Simulation summary

## ordered Cd0.8Mg0.2Se (space group #119)
PET-MAD-S 1.6 (machine-learned potential) results
cell volume per atom: 28.3 Å3/atom

## PtNiSi (space group #119)
PET-OMat-S (machine-learned potential) results
remark: doubtful
cell volume per atom: 14.1 Å3/atom

## WMoSe2Te2 (space group P-6m2), +1.2% biaxial strain in the (0001) plane
LDA results
cell volume per atom: 21.8 Å3/atom

## ZrReS2Te2 (space group P-6m2), at 0.5 GPa
r²SCAN+D3(BJ) results
cell volume per atom: 22.6 Å3/atom

## CaCdPF (space group #129)
r²SCAN results
cell volume per atom: 18.4 Å3/atom

## Ga5AlAs6 (space group #146)
GGA-PBEsol results
cell volume per atom: 22.7 Å3/atom

## Ni2GeSi (space group Pmc21), -3% biaxial strain in the (001) plane
PET-MAD-S 1.6 (machine-learned potential) results
cell volume per atom: 12.3 Å3/atom

## Si2GeO6 (space group #5), (010) in-plane biaxial strain of -1.6%
rigid-ion Morse (force field) results
cell volume per atom: 13.3 Å3/atom

## FeMnNi (space group #42), -1% [100] uniaxial strain
MEAM (force field) results
cell volume per atom: 11.8 Å3/atom

## Mn2Mo (space group #194)
GGA-PBE results
cell volume per atom: 12.4 Å3/atom

## HgAsNI2 (space group #38), under an applied pressure of 3 GPa
rev-vdW-DF2 results
cell volume per atom: 27.4 Å3/atom

## MnOTe (space group #44), (001) in-plane biaxial strain of +2%
GGA-PBEsol results
cell volume per atom: 19.2 Å3/atom

## ordered Zr0.5Ti0.5NI (space group #25), -1.6% [100] uniaxial strain
optB88-vdW results
cell volume per atom: 22.8 Å3/atom

## HfTiSi2O8 (space group Pmmm), -1.5% biaxial strain in the (010) plane
PET-OMAD-S+D3(BJ) (machine-learned potential) results
cell volume per atom: 9.3 Å3/atom

## lanthanum scandate (LaScO3) (space group #25)
GGA-PBE results
cell volume per atom: 15.2 Å3/atom
measured: LaScO3 (Pnma): volume = 13.31 Å³/atom (diffraction)

## W2MoReS8 (space group #187)
rev-vdW-DF2 results
cell volume per atom: 17.9 Å3/atom